DFT results

crystal & space group & system & method & remark & result & experiment \\
\hline
Pd5Cu4 & #139 & - & PET-MAD-S 1.6 (machine-learned potential) & without LO-TO splitting & ω_max(Γ) 217 cm^-1 & - \\
CO2 & #9 & - & DFT (PBEsol) & - & volume per atom 7.9 Å3/atom & CO2 (Pa-3): volume 14.82 Å³/atom (150 K, diffraction) \\
Co & Fm-3m & -1% uniaxial strain along [001] & r2SCAN meta-GGA & - & DOS near E_F (about ±0.2 eV) 0.687 states/eV per atom; average v_F 5.364 10⁵ m/s; spin polarization near E_F -65.70 %; maximum spin magnetic moment on a single atom 1.987 μB & Co (cubic close-packed (fcc), nanocrystalline, Fm-3m): ordered moment 1.8 μB (film, 21.6 nm, for Co, 300 K, SQUID magnetometry) \\
LiICl2 & P63/mmc & at 0.5 GPa & PET-OMAD-S (machine-learned potential) & - & volume per atom 25.0 Å3/atom & - \\
LiMnAu2 & #225 & spins parallel & BEEF-vdW & - & DOS near E_F (about ±0.4 eV) 0.457 states/eV per atom; spin polarization near E_F -48.61 %; maximum spin magnetic moment on a single atom 4.041 μB & - \\
Pt3Ni5 & #166 & at 2.5 GPa & r2SCAN meta-GGA & - & volume per atom 12.6 Å3/atom & - \\
Sr2IrPtO6 & P-3m1 & - & MACE-MPA-0 (machine-learned potential) & without LO-TO splitting & ω_max(Γ) 576 cm^-1 & - \\
CaO6Cl2 & #15 & - & r2SCAN meta-GGA & - & average Cl-site bond length (3 nearest neighbors) 1.498 angstrom & - \\
Ag2AsOF5 & #44 & +1% biaxial strain in the (001) plane & r2SCAN meta-GGA & - & median ħω of optical transitions 10.59 eV; strain energy 0.465 meV atom⁻¹; mean biaxial stress (tension positive) 0.765 GPa & - \\
Ir4CuPt3 & Fmm2 & - & PET-OMat-S (machine-learned potential) & - & softest optical mode frequency at q = 0 (negative if unstable) 74.01 cm^-1 & - \\
Nb5Se4 & #87 & - & r2SCAN meta-GGA & - & DOS near E_F (about ±0.2 eV) 0.512 states/eV per atom & - \\
Cd3MnS3Se & #123 & - & TM & not the ground state & magnetization M 0.62 μB/atom & - \\
VF4 & #14 & spins alternating (001) planes & r²SCAN+D3(BJ) & - & magnetization M 0.00 μB/atom & - \\
chalcopyrite CuBS2 & - & +3.38% shear strain between [110] and [001] & HSE06 hybrid DFT & - & computed bandgap energy 2.75 eV & CuBS2 (I-42d): optical gap 3.61 eV (at an unstated temperature, by diffuse reflectance, on a powder) \\
Nb2Pd4InGa & Pmmm & +6.75% shear strain between [001] and [100] & WC & - & computed bandgap energy 0.00 eV & - \\
Fe6PtNi & Fm-3m & - & EAM (force field) & - & softest optical mode frequency at q = 0 (negative if unstable) 90.78 cm^-1 & - \\
CaPdSn & P21/c & - & DFT (PBEsol) & without LO-TO splitting & ω_max(Γ) 218 cm^-1 & - \\
GeAs4STe6 & #164 & - & rev-vdW-DF2 & - & volume per atom 26.7 Å3/atom & - \\
Cu4AgAl5 & P4/mmm & - & r2SCAN meta-GGA & - & DOS near E_F (about ±0.2 eV) 0.302 states/eV per atom & - \\
Mg2Cd5Te7 & #160 & - & DFT (PBEsol) & - & computed bandgap energy 0.96 eV & - \\
PtPdSi2 & #225 & - & r2SCAN meta-GGA & - & DOS near E_F (about ±0.2 eV) 0.286 states/eV per atom; average v_F 9.923 10⁵ m/s & - \\
HfSn2TiS8 & C2/m & +3.6% biaxial strain in the (001) plane, other dimensions held & r2SCAN meta-GGA & - & computed bandgap energy 0.25 eV & - \\
BeO & #136 & -0.5% biaxial strain in the (001) plane & GW (G₀W₀@PBEsol) & - & computed bandgap energy 10.02 eV & unstrained BeO (P63mc): band gap 10.6 eV \\
LiTlGeF6 & #216 & - & PET-MAD-S 1.6 (machine-learned potential) & - & incompressibility 36 GPa & - \\